formula	symmetry	expt.	theory	net moment [μB/atom]
europium diselenide	I4/mcm	saturation moment per atom 2.333 μB (tetragonal, single crystal, in a saturating field, 2 K, isothermal magnetisation)	revPBE	2.3
B2 HfRu	Pm3̄m	-	DFT (r2SCAN)	0.0